Mg2AsI (space group #160), (11-20) face, 6.6 Å thick layer by PBEsol => calculated smallest direct gap 1.376 eV
M'-YTaO4 (space group P2/c) by PBE => calculated smallest direct gap 4.436 eV; vs expt.: YTaO4 (C2/c): optical gap 5.0 eV (single crystal, absorption edge from Tauc plots of polarized transmittance)
Al4PAs2Sb (space group #156) by vdW-DF-cx => calculated smallest direct gap 0.594 eV
Mg2Ge3O8, slab cut parallel to the (100) plane, slab thickness of about 10 Å, indexed in the ordered cell, Mg atoms nearest the surface replaced with Zn by HSE06@PBE => calculated smallest direct gap 5.013 eV
HfZrTi2O8 (space group #44), (100) face, 10.1 Å thick layer by r2SCAN => calculated smallest direct gap 2.106 eV
Mg2Zn2STe3 (space group #8), (010) face, 4.3 Å thick layer by PBEsol => calculated smallest direct gap 2.744 eV
carbon dioxide (space group #152), (0001) face, 4.6 Å thick layer by r2SCAN => calculated smallest direct gap 6.257 eV
dibismuth tritelluride (space group #166), 2D sheet, layer count 2 by PBE+D3(BJ) => calculated smallest direct gap 0.602 eV; vs expt.: bulk Bi2Te3 (R-3m): smallest direct gap 0.18 eV
ordered Sb2Se1.5Te1.5 (space group #10), 2D sheet, layer count 2 by LDA => calculated smallest direct gap 0.367 eV
Ge2Si (space group C2/m) by r2SCAN => calculated smallest direct gap 1.324 eV
Ti2CO2 (space group #119), 2D sheet, layer count 2 by GLLB-SC => calculated smallest direct gap 2.078 eV
rhombohedral lithium metaniobate (space group #161), (11-20) face, 5.1 Å thick layer by HSE06@PBE => calculated smallest direct gap 5.504 eV; vs expt.: bulk LiNbO3 (R3c): smallest direct gap 3.9 eV (single crystal, 298 K, direct transition)
alpha-germanium(II) selenide, 2D sheet, layer count 3 by HSE06@PBE => calculated smallest direct gap 1.442 eV; vs expt.: GeSe (Pnma): smallest direct gap 1.52 eV (nanostructure, 4 layers, diffuse reflectance)
lanthanum yttriate (space group #156), (11-20) face, 7.6 Å thick layer by PBEsol => calculated smallest direct gap 3.152 eV
ordered SnS0.5Se0.5 (space group #31), (100) face, 8.2 Å thick layer by vdW-DF => calculated smallest direct gap 1.092 eV
BeZnO2 (space group #156), (11-20) face, 8.9 Å thick layer by HSE06@PBE => calculated smallest direct gap 4.191 eV
Li2FCl (space group #156) by r2SCAN => calculated smallest direct gap 5.926 eV
phenacite-type trigermanium tetranitride, (0001) face, 7.7 Å thick layer by PBE0@PBE => calculated smallest direct gap 2.696 eV
hexagonal cadmium(II) telluride, (10-10) face, 7.9 Å thick layer by PBE0@PBE => calculated smallest direct gap 2.772 eV; vs expt.: CdTe (P63mc): band gap 1.47 eV (film, UV-Vis absorption)
pyrite-type zinc diselenide (space group #205), (110) face, 6.6 Å thick layer by HSE06@PBE => calculated smallest direct gap 1.638 eV
ordered ZnS0.5Se0.5 (space group #160), (11-20) face, 7.8 Å thick layer by PBEsol => calculated smallest direct gap 2.173 eV
2H-CuGaO2 (space group P63/mmc), (10-10) surface, 10.2 Å film by B3LYP+D4 => calculated smallest direct gap 3.189 eV; vs expt.: bulk CuGaO2 (Pna21): band gap 1.47 eV (powder, diffuse reflectance absorption edge)
ZnSiO3 (space group C2/m), (100) surface, 11.8 Å film by HSE06@PBE => calculated smallest direct gap 3.078 eV
KInS2 (space group R-3m), (11-20) surface, 7.9 Å film by PBE => calculated smallest direct gap 2.450 eV